Computed values

| Compound | Symmetry | Case | observed | Theory | Volume [A^3/atom] |
|---|---|---|---|---|---|
| Pb6SeTe5 | P-3m1 | -1% uniaxial strain along [11-20] | - | PBEsol | 32 |
| FeSi-type ruthenium monosilicide | - | - | - | PET-OMat-S (machine-learned potential) | 13 |
| monoclinic HfNiGeSi | Pm | - | - | PBE | 16 |
| trigonal HgZnSeTe | P3m1 | - | - | Stillinger-Weber (force field) | 28 |
| tetragonal In2GaAlSb4 | P-4m2 | - | - | SCAN | 32 |
| rhombohedral HfZr4C2N3 | R-3m | - | - | PBEsol | 12 |
| monoclinic Ga3Al3As5Sb | Cm | +2% (001) biaxial strain | - | MACE-MPA-0+D3(BJ) (machine-learned potential) | 24 |
| monoclinic Ta2SbAsS10 | Pm | at p = 10 GPa | - | PBE | 19 |
| tetragonal ordered SnS0.5Te0.5 | P4/mmm | at p = 1 GPa | - | MACE-MPA-0 (machine-learned potential) | 29 |
| tetragonal indium bismuthide | P4/nmm | - | volume 29.88 Å³/atom (diffraction) | PBEsol | 29 |
| tetragonal BaCaTi2O6 | P4/mmm | +0.75% (001) biaxial strain | - | PBEsol | 12 |
| monoclinic dicopper tin trisulfide | Cm | Imm2 atomic arrangement | Cu2SnS3 (Cc): volume 20.11 Å³/atom (diffraction) | PET-OMAD-S (machine-learned potential) | 20 |
| tetragonal Ti2CN | P4/mmm | - | - | PBE | 10 |
| GeSb2S2Te2 | R3m | - | - | rev-vdW-DF2 | 26 |
| CuPt-ordered GaAlAs2 | R3m | - | - | PBEsol | 23 |
| monoclinic Y2Bi2Se3Te3 | Cm | -4.5% (100) biaxial strain | - | PBE+D3(BJ) | 29 |
| trigonal Sc2Ge2Te5 | P-3m1 | - | - | LDA | 27 |
| tetragonal PdAgCu2 | P4/mmm | -1.5% (001) biaxial strain | - | SevenNet-0 (machine-learned potential) | 14 |
| orthorhombic Ti2VWSi8 | C222 | -1% (001) biaxial strain | - | r2SCAN | 13 |
| TaCu | P-6m2 | - | - | PBE | 16 |
| Ag | Fm-3m | - | volume 17.05 Å³/atom (293 K, diffraction) | r2SCAN | 17 |
| orthorhombic ZnSnSSe | Amm2 | at p = 6 GPa | - | vdW-DF | 22 |
| wurtzite magnesium telluride | - | - | volume 32.42 Å³/atom (diffraction) | PBE | 34 |
| tetragonal HfTaC2 | P4/mmm | - | - | r2SCAN | 12 |